Q: What does DFT (r2SCAN) give for monoclinic Ba4PN (P2/m)?
A: The V/N is 43.1 Å³ per atom.

Task: estimate the MS0 result for diamond (C).
Answer: V/N 5.6 Å³ per atom
In the lab, it shows a volume of 5.67 Å³/atom (303 K, diffraction).

Task: estimate the DFT (PBEsol) result for tetragonal ordered AlAs0.5Sb0.5 (I-42d) ((001)-plane biaxial strain: +1.2%).
Answer: V/N 26.2 Å³ per atom

Q: What does r2SCAN+D3(BJ) give for Hg2MoWO8 (C2)?
A: The V/N is 13.5 Å³ per atom.

Task: estimate the HSE06+D3 result for triclinic AsOF (P-1) (under an applied pressure of 4 GPa).
Answer: V/N 13.2 Å³ per atom

Q: What does DFT (r2SCAN) give for orthorhombic TiMo2TaSi4 (Pmm2) (uniaxial strain ε = +3% along [010])?
A: The V/N is 15.0 Å³ per atom.

Q: What does DFT (LDA) give for chalcopyrite AgInS2 (I-42d) ((001)-plane biaxial strain: -3%)?
A: The V/N is 23.0 Å³ per atom.
In the lab, unstrained AgInS2 (I-42d) shows a volume of 24.16 Å³/atom (diffraction).

Q: What does DFT (LDA) give for CsK2PO4 (I-42m) (at 5 GPa)?
A: The V/N is 16.1 Å³ per atom.

Q: What does DFT (r2SCAN) give for orthorhombic ZrGe (Cmcm)?
A: The V/N is 18.8 Å³ per atom.

Task: estimate the vdW-DF result for trigonal Ga3P2Sb (P3m1).
Answer: V/N 25.4 Å³ per atom

Task: estimate the hybrid DFT (HSE06) result for tetragonal Sr2Mg2SiGe (P4mm) (uniaxial strain ε = -1.5% along [110]).
Answer: V/N 25.8 Å³ per atom

Q: What does DFT (r2SCAN) give for trigonal BaLaZn2Si2 (P-3m1)?
A: The V/N is 24.6 Å³ per atom.